tetragonal CdSiP2 (cadmium silicon phosphide) [#122] by revTPSS → bulk modulus 79 GPa [experiment: bulk modulus 97 GPa (chalcopyrite)]
zinc-blende ZnS by B3LYP → bulk modulus 68 GPa [experiment: bulk modulus 77.1 GPa (sphalerite, 298 K, adiabatic, from single-crystal constants)]
sperrylite (platinum diarsenide) by PBE+D3 → bulk modulus 151 GPa [experiment: bulk modulus 224 GPa (cubic pyrite, powder, synchrotron X-ray diffraction in diamond anvil cell)]
spinel ZnGa2O4 [Fd-3m] by r2SCAN+rVV10 → bulk modulus 202 GPa [experiment: bulk modulus 233 GPa (spinel)]
portlandite hydrated lime by revPBE+D3, Reuss's bound, as under hydrostatic pressure → bulk modulus 38 GPa [experiment: bulk modulus 37.8 GPa (powder, static compression)]
karrooite (MgTi2O5) [Cmcm] by RPBE → bulk modulus 149 GPa [experiment: bulk modulus 165 GPa (karrooite, pseudobrookite type, ordered cations, isothermal, K' fixed at 4, high-pressure X-ray diffraction)]
AlN (aluminum nitride) by PBE0 → bulk modulus 213 GPa [experiment: bulk modulus 201 GPa]
hexagonal titanium diboride by optB86b-vdW → bulk modulus 257 GPa [experiment: bulk modulus 244 GPa]
calcite CaCO3 [R-3c] by LDA → bulk modulus 92 GPa [experiment: bulk modulus 74.7 GPa (adiabatic)]
hexagonal close-packed thulium by r2SCAN → bulk modulus 46 GPa [experiment: bulk modulus 44.5 GPa (hcp, 300 K, adiabatic)]
rutile-type zinc difluoride by PBEsol, Reuss's bound at 300 K, on the crystal relaxed again in that → bulk modulus 102 GPa [experiment: bulk modulus 105 GPa]
monoclinic ZnWO4 (zinc tungstate) [#13] by r2SCAN+D3 → bulk modulus 167 GPa [experiment: bulk modulus 145 GPa (wolframite)]
monoclinic europium(III) phosphate by PBEsol → bulk modulus 109 GPa [experiment: bulk modulus 127 GPa (polycrystal)]
cubic ErPdSb [#216] by rVV10 → bulk modulus 89 GPa
Nb2AlC MAX phase [P63/mmc] by optB86b-vdW → bulk modulus 181 GPa [experiment: bulk modulus 208 GPa (powder, synchrotron X-ray diffraction in diamond-anvil cell)]
B2 cesium chloride by PBEsol, Reuss's bound at 300 K, on the crystal relaxed again in that → bulk modulus 15 GPa [experiment: bulk modulus 18.2 GPa (isothermal, zero pressure)]
palladium cobaltate delafossite by r2SCAN+U, Reuss's bound, as under hydrostatic pressure → bulk modulus 221 GPa [experiment: bulk modulus 224 GPa (3-layer polytype, powder, high-pressure XRD to 10 GPa)]
hexagonal Re2C [#194], on the r2SCAN structure by RPA → bulk modulus 403 GPa [experiment: bulk modulus 375 GPa (single crystal, single-crystal XRD under compression)]
tetragonal LuNi2B2C (lutetium nickel borocarbide) [#139] by PBE0 → bulk modulus 201 GPa
rock-salt lanthanum monosulfide [#225] by rev-vdW-DF2 → bulk modulus 86 GPa [experiment: bulk modulus 83 GPa (fcc)]
Mn2Al3Si3O11(OH)3 [P21/m] by PET-OMat, Reuss's bound at 300 K, on a structure that the potential relaxed and DFT didn't → bulk modulus 119 GPa
tetragonal HfGeO4 (hafnium germanate) [#88] by rVV10 → bulk modulus 214 GPa [experiment: bulk modulus 242 GPa (high-pressure angle-dispersive powder X-ray diffraction)]
cubic YB6 (yttrium hexaboride) [#221] by rVV10 → bulk modulus 172 GPa [experiment: bulk modulus 165.9 GPa (cubic CaB6-type, 300 K, synchrotron X-ray diffraction in diamond anvil cell)]
skutterudite rhodium triantimonide by rev-vdW-DF2 → bulk modulus 91 GPa [experiment: bulk modulus 95 GPa (skutterudite)]